Calculated properties

r²SCAN gives RhAuSn2 [P-3m1] a shear modulus of 39 GPa and a Young's modulus of 105 GPa.
r²SCAN+U+rVV10 predicts that GaMoO4 [C2/m] has a shear modulus of 121 GPa and a Young's modulus of 312 GPa.
r²SCAN gives C16Nb7PdZr8 [P-1] a shear modulus of 173 GPa and a Young's modulus of 425 GPa.
r²SCAN predicts that Ca2Pd9As3 [C2/c] has a shear modulus of 22 GPa and a Young's modulus of 62 GPa.
r²SCAN predicts that BeCNb3 [Cmcm] has a shear modulus of 127 GPa and a Young's modulus of 316 GPa.
r²SCAN gives Al5Fe6Ga [Cmmm] a shear modulus of 81 GPa and a Young's modulus of 204 GPa.
r²SCAN predicts that NTa3Zn3 [Fd-3m] has a shear modulus of 120 GPa and a Young's modulus of 301 GPa.
r²SCAN+U gives Ca8Co7La8Nb8O48Pd [P1] a shear modulus of 64 GPa and a Young's modulus of 168 GPa.
r²SCAN predicts that GeMn2Pt5 [Cmmm] has a shear modulus of 73 GPa and a Young's modulus of 197 GPa.
r²SCAN predicts that CrMn4Co10Si5 [R-3m] has a shear modulus of 128 GPa and a Young's modulus of 326 GPa.
r²SCAN predicts that Bi2Li3Rh2 [R3m] has a shear modulus of 20 GPa and a Young's modulus of 55 GPa.
r²SCAN gives YSc3O6 [Ia-3] a shear modulus of 79 GPa and a Young's modulus of 207 GPa.
r²SCAN gives N4ThY4 [R-3m] a shear modulus of 65 GPa and a Young's modulus of 166 GPa.
r²SCAN predicts that Cu2Pd5Sb [I4/mmm] has a shear modulus of 48 GPa and a Young's modulus of 131 GPa.
r²SCAN gives Y2NiGaGe5 [Amm2] a shear modulus of 56 GPa and a Young's modulus of 138 GPa.
r²SCAN+rVV10 predicts that Ag13Zn2 [C2/m] has a shear modulus of 31 GPa and a Young's modulus of 86 GPa.
r²SCAN predicts that Tl4GeS4 [Cc] has a shear modulus of 6 GPa and a Young's modulus of 15 GPa.
r²SCAN+U predicts that Ca16GeO48V15 [P-1] has a shear modulus of 96 GPa and a Young's modulus of 246 GPa.
r²SCAN+rVV10 gives Y3Te2 [C2/m] a shear modulus of 25 GPa and a Young's modulus of 66 GPa.
r²SCAN predicts that CoGa4Sc [Cmcm] has a shear modulus of 47 GPa and a Young's modulus of 124 GPa.
r²SCAN+U+rVV10 predicts that murdochite-type MnNi6O8 has a shear modulus of 98 GPa and a Young's modulus of 251 GPa.
r²SCAN+rVV10 gives Ga3IrN20O56 [P1] a shear modulus of 9 GPa and a Young's modulus of 22 GPa.
r²SCAN gives quadruple perovskite Cu3O12V4Y a shear modulus of 114 GPa and a Young's modulus of 296 GPa.
r²SCAN gives Ge3NiZr3 [C2/m] a shear modulus of 82 GPa and a Young's modulus of 207 GPa.
r²SCAN+rVV10 predicts that AsIn2Te [P4/mmm] has a shear modulus of 35 GPa and a Young's modulus of 89 GPa.
r²SCAN predicts that Al has a shear modulus of 42 GPa and a Young's modulus of 110 GPa. In the lab, it shows a shear modulus of 26 GPa (typical value) and a Young's modulus of 70 GPa (bulk).
r²SCAN+U gives Cu2NiTeO6 [Ibca] a shear modulus of 63 GPa and a Young's modulus of 168 GPa.
r²SCAN+rVV10 predicts that La5Te7 [P-1] has a shear modulus of 18 GPa and a Young's modulus of 46 GPa.
r²SCAN+rVV10 gives Mg2Si [Fm-3m] a shear modulus of 52 GPa and a Young's modulus of 120 GPa. Measurements on it find a shear modulus of 47.6 GPa (single crystal, isotropic average of measured single-crystal elastic constants) and a Young's modulus of 120 GPa (antifluorite).
r²SCAN gives Ni3Sn [P63/mmc] a shear modulus of 74 GPa and a Young's modulus of 197 GPa.
GGA-PBEsol predicts that W5Si3 [I4/mcm] has a shear modulus of 132 GPa and a Young's modulus of 342 GPa.
r²SCAN predicts that L10 IrTi has a shear modulus of 90 GPa and a Young's modulus of 241 GPa.